DFT results

LiH2PO3S (No. 8) | MS0 | volume: 12.1 Å³/atom
YTlGeCl6 (No. 149) | DFT-HSE06 | volume: 32.8 Å³/atom
Ti2Rh (No. 139), -0.5% equibiaxial strain in (100) | DFT-r2SCAN | density of states within about 0.2 eV of the Fermi level: 0.432 states/eV per atom | mean Fermi velocity: 4.320 10⁵ m/s | energy relative to the unstrained cell: 0.773 meV/atom | mean in-plane stress, positive in tension: -1.611 GPa
La6Al3ZnCd2 (No. 65) | vdW-DF3-opt2 | volume: 27.6 Å³/atom
ScBiS2 (No. 1) | DFT-HSE06 | calculated band gap: 0.90 eV
ordered Cd0.5Mg0.5S (No. 31), uniaxial strain ε = -1.2% along [001] | optB88-vdW | volume: 24.2 Å³/atom
AcAgOSe (P4/nmm) | r²SCAN+D3(BJ) | lowest optical phonon at the zone centre (negative if imaginary): 45.04 cm⁻¹ | mean electronic relative permittivity: 6.404 | long-wavelength refractive index (mean over directions): 2.531
Cs2KRbPt2C4 (Cm), -1% biaxial strain in the (010) plane | DFT-HSE06 | lattice constant a: 14.03 Å | lattice constant b: 5.579 Å | lattice constant c: 9.493 Å | density: 5.027 g/cm³ | mean distance to the nearest neighbour: 2.179 Å | shortest distance from Rb to its first shell of neighbours: 3.277 Å
NbTi2RuN4 (P3m1) | DFT-r2SCAN | energy of formation: -1.03 eV/atom
CoAl2 (No. 225), lattice fixed to that of PtAl2 | SevenNet-l3i5 (machine-learned potential) | lowest optical phonon at the zone centre (negative if imaginary): 160.3 cm⁻¹
BaAl2S4 (barium thioaluminate) (No. 97) | optB88-vdW | hole mass (harmonic mean over directions): 1.674 m_e | shear modulus (Hill average): 21.29 GPa | Young's modulus (Hill average): 53.49 GPa | elastic constant C11: 59.98 GPa | elastic constant C12: 19.74 GPa
Au (gold), uniaxial strain ε = -0.75% along [111] | DFT-HSE06 | volume: 17.5 Å³/atom; vs measured: unstrained Au (Fm-3m): volume 16.88 Å³/atom (293 K, diffraction)
RbSnAs (No. 160) | DFT-r2SCAN | calculated band gap: 0.68 eV
ordered CdS0.8Te0.2 (No. 160) | DFT (LDA) | volume: 25.7 Å³/atom
SrCdSbH (P3m1) | DFT-PBEsol | energy of formation: -0.56 eV/atom
BaPdH6 (No. 166) | revTPSS | mean electron mass: 0.39 m_e
TiWSi (No. 62) | DFT-PBEsol | lowest optical phonon at the zone centre (negative if imaginary): 109.7 cm⁻¹
Hf2ZnGa3 (No. 166) | vdW-DF2 | volume: 18.1 Å³/atom
B8 aluminum arsenide, uniaxial strain ε = -1% along [0001] | DFT-r2SCAN | lattice constant a: 3.770 Å | lattice constant c: 5.843 Å | density: 4.705 g/cm³ | mean distance to the nearest neighbour: 2.621 Å | shortest distance from Al to its first shell of neighbours: 2.621 Å | longest distance from Al to its first shell of neighbours: 2.621 Å; vs measured: unstrained AlAs (cubic, F-43m): density 3.76 g/cm³ (300 K)
In (indium) (No. 139), +1.5% equibiaxial strain in (100) | DFT-PBEsol | phonon-limited resistivity at 300 K: 8.5 μΩ cm; vs measured: unstrained In (face-centered tetragonal, I4/mmm): resistivity 8.37 μΩ cm (273 K)
TiTaNbMo3 (No. 35) | DFT-PBEsol | longitudinal speed of sound in a polycrystal: 5.447 km/s | transverse speed of sound in a polycrystal: 2.589 km/s | elastic Debye temperature: 343.9 K
MgAt2 (P42/nmc) | rVV10 | energy of formation: -0.96 eV/atom
BaBe2As2 (No. 139) | MACE-MPA-0 (machine-learned potential) | shear modulus (Hill average): 32.69 GPa | Young's modulus (Hill average): 84.96 GPa | elastic constant C11: 135.0 GPa | elastic constant C12: 25.30 GPa | elastic constant C13: 52.91 GPa | elastic constant C33: 103.9 GPa
Cs4KClI4 (Immm) | MACE-MPA-0 (machine-learned potential) | volume: 53.5 Å³/atom